Computed values

Formula & Space group & System & experiment & Theory & Result \\
\hline
Mo2RuRh3Si2 & I4mm & -0.8% uniaxial strain along [110] & - & r²SCAN & cell length a 3.932 Å; lattice constant c 13.89 Å; density ρ 10.17 g cm⁻³; nearest-neighbor distance averaged over all atoms 2.528 Å; shortest Ru nearest-neighbour distance 2.445 Å; maximum first-shell Ru–neighbour separation r$_{max}$ 2.445 Å \\
PbSe2 & Pa-3 & +2.4% biaxial strain in the (111) plane & - & HSE06 & cell length a 7.272 Å; density ρ 6.323 g cm⁻³; nearest-neighbor distance averaged over all atoms 2.605 Å; shortest Se nearest-neighbour distance 2.358 Å; maximum first-shell Se–neighbour separation r$_{max}$ 2.363 Å; strain perpendicular to the (111) plane -3.522 % \\
Si5C & P3m1 & at 6 GPa & - & r²SCAN & cell length a 3.522 Å; lattice constant c 8.886 Å; density ρ 2.651 g cm⁻³; nearest-neighbor distance averaged over all atoms 2.099 Å; shortest C nearest-neighbour distance 1.895 Å; maximum first-shell C–neighbour separation r$_{max}$ 2.103 Å \\
PdFeOTe & P4/nmm & -1% [110] uniaxial strain & - & PBEsol & cell length a 3.857 Å; lattice constant c 8.303 Å; density ρ 8.226 g cm⁻³; nearest-neighbor distance averaged over all atoms 2.318 Å; shortest Fe nearest-neighbour distance 1.930 Å; maximum first-shell Fe–neighbour separation r$_{max}$ 1.930 Å \\
LuInSe$_2$ & R3m & (0001) biaxial strain, ε = +1% & - & HSE06 & cell length a 4.092 Å; lattice constant c 23.44 Å; density ρ 6.562 g cm⁻³; nearest-neighbor distance averaged over all atoms 2.944 Å; shortest In nearest-neighbour distance 3.276 Å; maximum first-shell In–neighbour separation r$_{max}$ 3.374 Å \\
CdZn$_2$STe$_2$ & C222 & - & - & r²SCAN & cell length a 4.224 Å; b 7.236 Å; lattice constant c 9.706 Å; density ρ 5.938 g cm⁻³; nearest-neighbor distance averaged over all atoms 2.601 Å \\
InGa$_3$Te$_2$Se$_2$ & R3m & (0001) biaxial strain, ε = +0.5% & - & r2SCAN+D3(BJ) & cell length a 3.994 Å; lattice constant c 49.91 Å; density ρ 5.325 g cm⁻³; nearest-neighbor distance averaged over all atoms 2.561 Å; shortest Se nearest-neighbour distance 2.532 Å; maximum first-shell Se–neighbour separation r$_{max}$ 2.535 Å \\
spinel Ni$_2$GeO$_4$ & - & external pressure of 16 GPa & Ni2GeO4 (Fd-3m) at ambient pressure: a = 8.218 Å (powder XRD) & HSE06 & cell length a 8.049 Å; density ρ 6.471 g cm⁻³; nearest-neighbor distance averaged over all atoms 1.822 Å; shortest Ni nearest-neighbour distance 2.010 Å; maximum first-shell Ni–neighbour separation r$_{max}$ 2.010 Å; volume change -6.450 % \\
Pd$_7$Ni & Fm-3m & - & - & r²SCAN & cell length a 7.746 Å; density ρ 11.48 g cm⁻³; nearest-neighbor distance averaged over all atoms 2.739 Å \\
Ti$_3$MnFe$_2$ & P4/mmm & - & - & r²SCAN & cell length a 2.949 Å; lattice constant c 8.909 Å; density ρ 6.649 g cm⁻³; nearest-neighbor distance averaged over all atoms 2.555 Å; shortest Mn nearest-neighbour distance 2.574 Å; maximum first-shell Mn–neighbour separation r$_{max}$ 2.574 Å \\
Mo$_3$AlGa$_2$Sb$_3$ & Fmm2 & - & - & r²SCAN & cell length a 4.891 Å; b 14.68 Å; lattice constant c 8.602 Å; density ρ 8.816 g cm⁻³; nearest-neighbor distance averaged over all atoms 2.770 Å; shortest Sb nearest-neighbour distance 2.755 Å \\
W$_8$Al$_3$C & P422 & - & - & r²SCAN & cell length a 5.943 Å; lattice constant c 4.885 Å; density ρ 15.05 g cm⁻³; nearest-neighbor distance averaged over all atoms 2.440 Å \\